Computed values

Crystal & Symmetry & Case & Method & Remark & Result & expt. \\
\hline
Os3CoTi8 & P4/mmm & - & r2SCAN & the magnetic order is undecided & site magnetic moment (max.) 1.31 μB; magnetization 0.00 T; absolute DOS spin polarization at EF 0.0 %; lowest energy among non-FM spin configurations, referenced to FM 0.0 meV per magnetic atom & - \\
LaCI & C2/m & - & HSE06+D3 & - & total magnetic moment per atom 0.00 Bohr magnetons per atom & - \\
Tl2HfBr6 (thallium hafnium bromide) & P21/c & spin polarization neglected & PBE & - & E_form -1.23 eV per atom & - \\
Al3CoSc3Si2 & P-62m & - & r2SCAN & - & V/N 16.4 Å³ per atom & - \\
cubic rubidium hexafluoromanganate(IV) & - & - & PBE & - & E_form -2.71 eV per atom & - \\
RuMn2Ge & P4/mmm & - & r2SCAN & - & lowest energy among non-FM spin configurations, referenced to FM -93 meV per magnetic atom & - \\
In2Ba7Se6F8 & C2/m & - & G₀W₀@r2SCAN & - & minimum direct gap from r²SCAN-based G₀W₀ 2.79 eV; lowest direct bandgap relative to the fundamental bandgap (one-shot GW from r2SCAN) 0.00 eV & - \\
VNpB4 & P6/mmm & - & r2SCAN & - & total magnetic moment per atom 0.00 Bohr magnetons per atom & - \\
AlGaCu2Se4 & P-42c & - & r2SCAN & - & V/N 21.7 Å³ per atom & - \\
TiK2S3 & C2/m & - & PBE & - & V/N 24.2 Å³ per atom & - \\
Fe2TlRbO4 & R-3 & transition: Néel & r2SCAN+U fit to orders, mean field & - & Néel temperature in the mean-field approximation from a fit to the energies of magnetic configurations 1285 K & - \\
La2Si2Te & R-3m & - & r2SCAN & - & total magnetic moment per atom 0.00 Bohr magnetons per atom & - \\
ZnK2S2 & Ibam & start: r²SCAN & G₀W₀@r2SCAN & - & minimum direct gap from r²SCAN-based G₀W₀ 4.56 eV; lowest direct bandgap relative to the fundamental bandgap (one-shot GW from r2SCAN) 0.00 eV & band gap 3.9 eV (powder, diffuse reflectance) \\
LiMnF4 & P21/c & - & r2SCAN+U & - & ρ_calc 3.50 g/cm³ & - \\
Gd2NaF7 & P-1 & - & PBE & - & total magnetic moment per atom 1.40 Bohr magnetons per atom & - \\
FeCa2O4 & Pbca & element: Fe & PBEsol+U+V & - & average linear-response Hubbard U 7.63 eV; linear-response inter-site V averaged over the ligands 1.67 eV; d-projected weight at the valence-band maximum (VBM) within PBEsol+U+V 15 % & - \\
Gd2PtSb2 & P63mc & - & r2SCAN & - & ρ_calc 9.61 g/cm³; formation energy with respect to competing phases 62 meV atom⁻¹; cohesive energy 5.02 eV per atom; total DOS at the Fermi energy 0.05 per eV per atom & - \\
SrRbCs3Cl6 & R-3c & - & r2SCAN+rVV10 & - & ρ_calc 3.26 g/cm³; formation energy with respect to competing phases 9 meV atom⁻¹; cohesive energy 3.67 eV per atom & - \\
PbHfB2O6 & R-3 & - & r2SCAN & - & total magnetic moment per atom 0.00 Bohr magnetons per atom & - \\
Al7Ni3 & Im-3m & - & PBE & - & ρ_calc 4.10 g/cm³; formation energy with respect to competing phases 17 meV atom⁻¹; cohesive energy 4.29 eV per atom; total DOS at the Fermi energy 0.29 per eV per atom & - \\
Sr2HfTiO6 & C2/m & - & r2SCANh & - & E_form -3.56 eV per atom & - \\
Hg6Sm7Si2 & I4/mmm & - & r2SCAN & 4f moments left out; the magnetic order is undecided & total magnetic moment per atom 0.08 Bohr magnetons per atom & - \\
LiErTe2 & I41/amd & - & HSE06 & 4f levels left out & theoretical smallest direct band-gap energy Eg,dir 1.53 eV & - \\
cubic potassium hexachlorotellurate & - & - & r2SCAN & - & theoretical energy gap 2.70 eV & - \\